C3H4Cl2CuN2S (P21/c): calculated and measured properties

Volume. Calculations give 12.49 Å³/atom with r²SCAN+rVV10. In the lab it is 13.10 Å³/atom (293 K, diffraction).